According to r²SCAN+SOC, a neutral Ga-on-Sr antisite in tetragonal SrRhAuGa2 in P4/nmm (30-atom host supercell) has a N(E) within ~0.4 eV of EF of 0.399 states/eV per atom.

At the r2SCAN level, tetragonal Zr2PdGa in P4/mmm shows an a-axis lattice constant of 3.062 Å and a c-axis length of 7.827 Å.

At the PET-OMAD-S+D3(BJ) (machine-learned potential) level, a sheet of ZnSbI in Cmcm (1 layer) shows a heat of formation of -0.3 eV per atom.

At the SCAN level, RbIrTe2 in R-3m (remark: doubtful) shows a direction-averaged hole mass mh (harmonic mean) of 1.133 m_e.

At the SCAN+rVV10 level, cubic IrCoGe2 in Fm-3m shows a magnetic moment per atom of 0.4 μB per atom.

At the r2SCAN level, triclinic Ga2Al2S2Te3Se in P1 shows a heat of formation of -0.7 eV per atom.

According to rev-vdW-DF2, In at the Ag position in monoclinic Ba3Au3Ag2 in P2_1/m (1/8 substitution) has a N(E) within ~0.4 eV of EF of 0.494 states/eV per atom.

In the lab, MgAl2O4 (Fd-3m) shows an electronic permittivity of 3 (from n squared). In the lab, MgAl2O4 (cubic spinel, Fd-3m) shows a refractive index of 1.72 (ceramic). At the EV93 level, rhombohedral MgAl2O4 in R3m shows an average high-frequency dielectric constant of 3.009, a n∞ (orientational average) of 1.735 and a birefringence n∥ − n⊥ relative to the optic axis of -0.009.

At the PBEsol level, Co2Si3Ge in Pn-3m shows a bulk modulus K of 183 GPa.

According to SevenNet-0 (machine-learned potential), Lu at the Ti position in C11b Ti2Pd (1/18 substitution) has an energy of substitution of 0.5 eV.

According to r2SCAN, a (0 1 0) slab of monoclinic Ba3Ag2Sn2 in C2/m (slab thickness = 9.9 Å) has a surface formation energy of 0.6 J m-2.

According to HSE06+D3(BJ), a sheet of Hf2SnS5Se in Cm (2 layers) (remark: doubtful) has a CBM depth below vacuum of 5.4 eV.

At the SevenNet-l3i5 (machine-learned potential) level, orthorhombic YZr5In6 in Immm shows a frequency of the lowest Γ-point optical mode (negative values denote imaginary frequencies) of 48.73 1/cm.

At the r²SCAN+D3(BJ) level, a sheet of ZrSe2I2 in C2/m (3 layers) shows an ionization energy of 6.0 eV.

According to r2SCAN, orthorhombic YScNi2Zn in Imm2 has a volume of 17 Å^3/atom.

According to mBEEF, Bi at the vanadium position in trigonal CV2 in P-3m1 (5.56% Bi doping) has a N(E) within ~0.4 eV of EF of 0.522 states/eV per atom.

At the PBEsol level, a (1 1 0) slab of tetragonal Ag4Sn in I4/m (slab thickness = 4.6 Å) (remark: doubtful) shows a N(E) within ~0.2 eV of EF of 0.433 states/eV per atom.

According to LDA, Bi at the vanadium position in A15 V3Ni (1/24 substitution) has a N(E) within ~0.4 eV of EF of 1.275 states/eV per atom.

According to HISS, a (0 0 1) slab of orthorhombic MgAu6Zn5 in Immm (slab thickness = 6.6 Å) has a vacuum work function of 4.7 eV.

At the HSE06 level, a (1 1 0) slab of cubic ScIrCoIn in F-43m (slab thickness = 6.7 Å) shows a calculated energy gap of 0.0 eV.

According to r2SCAN, Pt2NiCuAl2 in R3m has an a-axis lattice constant of 4.029 Å and a c-axis length of 20.61 Å.

According to LDA, tetragonal Cs2TaBrI5 in I4mm has a N(E) within ~0.4 eV of EF of 0.752 states/eV per atom.

According to r2SCAN, H substituting for O (site 1 of 8) in MgAl10O16 in R3m (1 in 16) has a calculated widest band gap in the vicinity of the Fermi level of 3.170 eV and a calculated energy of the lowest unoccupied state relative to the highest occupied state of 1.085 eV.

At the DSH level, Te at the S position (3-fold site) in monoclinic Cs2PbZn2S4 in C2/m (1/12 substitution) shows a calculated widest band gap in the vicinity of the Fermi level of 2.817 eV and a calculated energy of the lowest unoccupied state relative to the highest occupied state of 2.817 eV.

At the HSEsol+SOC level, a (1 1 0) slab of tetragonal TaCu2Zn3 in P4/mmm (slab thickness = 4.0 Å) shows a calculated energy gap of 0.0 eV.

According to r²SCAN+D3(BJ)+SOC, the (11-20) surface of NaCd4P3 in R-3m (8.6 Å film) (remark: doubtful: it includes the strain energy of another functional's geometry) has a surface formation energy of 0.8 J m-2.

According to r2SCAN, tetragonal HfCo4As2 in P4_2/mnm has an a-axis lattice constant of 7.014 Å and a c-axis length of 3.768 Å.

In the lab, CdHg2SeO6 (P-1) shows a volume of 15.30 Å³/atom (diffraction). According to HSE06, triclinic CdHg2SeO6 in P-1 has a volume of 16 Å^3/atom.

At the vdW-DF2 level, Zn at the Ag position (11-fold site) in hexagonal Au2Ag7 in P-62m (1/21 substitution) shows a N(E) within ~0.4 eV of EF of 0.257 states/eV per atom.

According to PBEsol+DMFT, MnCo3Ga4 in P4/mmm has a largest screened d-shell local moment in the paramagnetic phase of 2.387 μ_B and a largest instantaneous d-shell magnetic moment of 2.861 μ_B.

According to PBEsol, Hf2Zr2N3 in C2/m has a calculated energy gap of 0.0 eV.

Experimentally, TiO2 (P42/mnm) has a formation enthalpy of -945 kJ/mol (rutile, 298 K). According to r2SCAN, rutile TiO2 in P42/mnm has a heat of formation of -3.4 eV per atom.